Calculated properties

When Na2TlInBr4 (space group P2/m) is calculated with DFT (r2SCAN), the a-axis lattice constant is 7.566 Å, the unit-cell edge length b is 4.369 Å, the lattice parameter c is 7.995 Å, the D_calc is 4.534 g/cm³, the mean distance to the closest neighbouring atom is 3.083 Å and the β angle of the conventional unit cell is 108.4 °. When Mg3CdO4 (space group Pmmm) is calculated with DFT (r2SCAN), the first-shell Mg bond distance (max.) is 2.225 Å. We ran DFT (r2SCAN) on Cu2CoIrS4 (space group Pm) and found that its highest Γ-point phonon frequency of the simulation cell is 443.4 cm-1 and its mixing enthalpy with respect to P21/m CuIrS2 and P21/m CuCoS2 is 9.669 meV atom⁻¹. We ran DFT-PBEsol on BeZn2S3 (space group Imm2) and found that its enthalpy of formation is -0.91 eV atom⁻¹. We ran TPSSh on stannite Cu2CdSnSe4 (-2.4% (100) biaxial strain) and found that its theoretical min. direct gap is 0.311 eV. Experiment gives unstrained Cu2CdSnSe4 (I-42m) a band gap of 0.96 eV. When ScCuSn (space group P6_3mc) (same cell size and shape as ScPtSn) is calculated with DFT-PBEsol, the bulk resistivity × MFP, c direction is 87.82 10⁻¹⁶ Ω m². We ran DFT (r2SCAN) on Nb2IrPt5 (space group I4/mmm) and found that its volume per atom is 15.5 Å³ per atom. When AlNbO4 (space group P2/c) is calculated with TASK, the theoretical min. direct gap is 4.319 eV.